Compound; Symmetry; Case; measured; Theory; Remark; Computed bandgap [eV]
monoclinic SnSSe; No. 12; free-standing 2D crystal, 1L; SnSSe (alloy, P-3m1): band gap 1.59 eV (nanostructure, diffuse reflectance); HSEsol; -; 1.58
Cs2PdAuO4; Amm2; (010) surface, 7.8 Å film; -; HSE06 hybrid DFT; -; 0.00
tetragonal Sr2Ca intermetallic; No. 139; (110) surface, film 8.7 angstroms in thickness; -; HSE06 hybrid DFT; -; 0.00
tetragonal manganese mononitride; No. 87; (110) surface, film 5.3 angstroms in thickness; -; r2SCAN meta-GGA; -; 0.00
orthorhombic zinc germanium dinitride; No. 33; (010) surface, film 12.8 angstroms in thickness; bulk ZnGeN2 (Pna21): band gap 3.4 eV (photoluminescence); HSE06 hybrid DFT; -; 2.93
orthorhombic TiRuPtSn intermetallic; No. 44; -; -; HSE06 hybrid DFT; -; 0.00
Nb5MoPt2; P-4m2; -; -; GAM; -; 0.00
monoclinic Al5P3As2; No. 5; (100) surface, film 17.6 angstroms in thickness; -; HSE06 hybrid DFT; -; 1.03
rhombohedral Na2HfI6 (sodium hafnium iodide); No. 148; -; -; HSE06+D3; -; 3.18
monoclinic Hf2Se3 (hafnium selenide); No. 15; (010) surface, film 16.7 angstroms in thickness; -; DFT (PBEsol); -; 0.00
La5IrGa2; Pbam; (010) surface, 18.1 Å film; -; SOGGA; -; 0.00
monoclinic RuPd3Ge4 (ruthenium palladium germanide); No. 6; -; -; DFT-LDA; -; 0.00
monoclinic H2V2O5; No. 12; (100) surface, film 11.9 angstroms in thickness; H2V2O5 (C2/m): optical gap 1.2 eV (nanostructure, absorption onset from reflectance); HSE06 hybrid DFT; doubtful: the result may owe much to the strain of another method's geometry; 0.47
triclinic Ti2PdS6 (titanium palladium sulfide); No. 2; free-standing 2D crystal, 1L; -; MS-B86bl; -; 0.40
rhombohedral Al2AsSb; No. 166; (010) surface, film 5.7 angstroms in thickness; -; HSE06 hybrid DFT; -; 0.00
tetragonal Sc5MnCu4 intermetallic; No. 123; (110) surface, film 6.7 angstroms in thickness; -; r2SCAN+rVV10; -; 0.00
Fe7Ni; P4/mmm; -; -; PBEsol+DMFT; -; 0.00
Co4GaSe8; F-43m; (001) surface, 10.0 Å film; -; HSEsol; -; 0.00
monoclinic W3Mo2S5Se5; No. 8; free-standing 2D crystal, 2 monolayers; -; HISS; -; 1.79
Ho2O3; P-3m1; (0001) surface, 11.5 Å film; bulk Ho2O3 (Ia-3): band gap 5.42 eV; DFT (PBEsol); "not the ground state; doubtful: the run may have ended in a false, metastable or unconverged electronic or spin state"; 0.20
monoclinic scandium orthoniobate; No. 15; (010) surface, film 10.5 angstroms in thickness; bulk ScNbO4 (monoclinic wolframite-type, P2/c): band gap 4.8 eV (powder, UV-vis diffuse reflectance); HSE06 hybrid DFT; doubtful: the cells may differ in a second way, such as a distortion that only some of them made, so their differences needn't come from the stated change; 5.02
orthorhombic AgInBi intermetallic; No. 71; (100) surface, film 4.2 angstroms in thickness; -; HSE06 hybrid DFT; -; 0.00
monoclinic BaTa2S6 (barium tantalum sulfide); No. 12; -; -; DD-RSH-CAM; -; 2.17
Ba4Au3 intermetallic; -; (10-11)-oriented film, with a thickness of about 9 Å; -; r2SCAN meta-GGA; -; 0.00
tetragonal ZrMnPt2 intermetallic; No. 119; (100) surface, film 7.8 angstroms in thickness; -; r2SCAN meta-GGA; -; 0.00
cubic HfCoNiIn intermetallic; No. 216; -; -; HSEsol; -; 0.00
hexagonal Sr6SiSn2; No. 189; -; -; HISS; -; 0.15
Ce2Cu2In; P4/mbm; -; -; r2SCAN meta-GGA; -; 0.00
tetragonal TiRh8 intermetallic; No. 139; (110) surface, film 17.1 angstroms in thickness; -; HSE06 hybrid DFT; -; 0.00
orthorhombic Ca2Sr6NiPd intermetallic; No. 38; -; -; OFR2; -; 0.00
orthorhombic In2AlNP2; No. 44; (010) surface, film 5.9 angstroms in thickness; -; DFT (PBEsol); -; 0.00
CrB-type YGe; Cmcm; (100) surface, 8.5 Å film; bulk YGe (Cmcm): band gap 0 eV (metallic, no gap); HSE06 hybrid DFT; -; 0.00